DFT results

Task: estimate the hybrid DFT (HSE06) result for La2YIn3S6 (No. 12) (remark: doubtful: it includes the strain energy of another functional's geometry).
Answer: formation energy -1.55 eV/atom

Q: What does r²SCAN+D3(BJ) give for Re3S5Se (No. 156) (remark: doubtful)?
A: The formation energy is -0.35 eV/atom.

Q: What does MACE-MPA-0 (machine-learned potential) give for Ba4CuAgAu2O8 (No. 139)?
A: The formation energy is -1.59 eV/atom.

Q: What does DFT (r2SCAN) give for Pb2TiO4 (No. 139)?
A: The formation energy is -2.13 eV/atom.

Task: estimate the DFT-PBEsol result for ZnGa2S2TeSe (P1).
Answer: formation energy -0.60 eV/atom

Task: estimate the DFT-PBEsol result for MoPd2 (No. 63).
Answer: formation energy -0.14 eV/atom

Task: estimate the DFT-PBEsol result for Hf2TaVGe2 (No. 71).
Answer: formation energy -0.66 eV/atom

Q: What does SevenNet-l3i5 (machine-learned potential) give for Co4NiSi5 (No. 83)?
A: The formation energy is -0.42 eV/atom.

Q: What does RPA@r²SCAN give for 2H-TaS2 (P63/mmc)?
A: The formation energy is -1.25 eV/atom.
When it is measured, the formation enthalpy is -354 kJ/mol (powder, Kubaschewski's thermochemical tables).

Q: What does PBEsol+D3(BJ) give for Rb2Sn2SbBi (No. 156)?
A: The formation energy is -0.31 eV/atom.

Task: estimate the RPA@r²SCAN result for TiNb2Cu (No. 99).
Answer: formation energy 0.04 eV/atom

Task: estimate the DFT-PBEsol result for Ti2W5 (C2/m).
Answer: formation energy -0.05 eV/atom

Task: estimate the DFT (LDA) result for Na2PbHfSe4 (No. 10) (remark: doubtful: it includes the strain energy of another functional's geometry).
Answer: formation energy -1.06 eV/atom

Task: estimate the DFT (r2SCAN) result for MoRuCo (No. 194).
Answer: formation energy 0.07 eV/atom

Task: estimate the WC result for AuAg (No. 166) (remark: doubtful: it includes the strain energy of another functional's geometry).
Answer: formation energy -0.05 eV/atom
Measurements on Ag0.5Au0.5 (alloy, Fm-3m) find a formation enthalpy of -0.95 kcal/mol (solid solution).

Task: estimate the revTPSS result for Sc4AsS4 (No. 87) (remark: doubtful: it includes the strain energy of another functional's geometry).
Answer: formation energy -1.85 eV/atom

Q: What does DFT-PBEsol give for Mg4Rh2PtAu (R-3m)?
A: The formation energy is -0.60 eV/atom.

Q: What does DFT (LDA) give for Mg2Cu3ZnO6 (No. 6) (remark: doubtful: it includes the strain energy of another functional's geometry)?
A: The formation energy is -1.79 eV/atom.

Task: estimate the LAK result for MgScPt4Ge2 (No. 38) (remark: doubtful: it includes the strain energy of another functional's geometry).
Answer: formation energy -0.81 eV/atom

Q: What does DFT-PBEsol give for KBrF6 (No. 166)?
A: The formation energy is -1.60 eV/atom.

Task: estimate the SevenNet-l3i5 (machine-learned potential) result for Pb5CdS3Te3 (No. 156).
Answer: formation energy -0.44 eV/atom

Task: estimate the DFT (r2SCAN) result for Ca2CN2H2 (P-3m1).
Answer: formation energy -0.89 eV/atom

Task: estimate the BLYP result for InZrCu4 (No. 216).
Answer: formation energy -0.07 eV/atom

Task: estimate the rev-vdW-DF2 result for CuSiS2Se (No. 12).
Answer: formation energy -0.43 eV/atom

Task: estimate the DFT (r2SCAN) result for In5P2Bi2Sb (No. 5).
Answer: formation energy -0.19 eV/atom

Q: What does hybrid DFT (HSE06) give for V5OsSi2 (No. 115) (remark: doubtful: it includes the strain energy of another functional's geometry)?
A: The formation energy is -0.69 eV/atom.

Task: estimate the PET-MAD-S 1.6 (machine-learned potential) result for NaMg2Zn2Bi3 (R-3m).
Answer: formation energy -0.25 eV/atom

Task: estimate the DFT (r2SCAN) result for ordered Hf0.6Zr0.4O2 (No. 166).
Answer: formation energy -3.81 eV/atom

Q: What does PET-MAD-S 1.6 (machine-learned potential) give for Ru6Al5Si (No. 65)?
A: The formation energy is -0.74 eV/atom.

Task: estimate the OFR2 result for Ti2AlC MAX phase (No. 194).
Answer: formation energy -0.81 eV/atom

Q: What does optB88-vdW give for LaTiNi (No. 62) (remark: doubtful: it includes the strain energy of another functional's geometry)?
A: The formation energy is -0.19 eV/atom.

Q: What does hybrid DFT (HSE06) give for Ga4AlBP4Sb2 (No. 8) (remark: doubtful: it includes the strain energy of another functional's geometry)?
A: The formation energy is -0.31 eV/atom.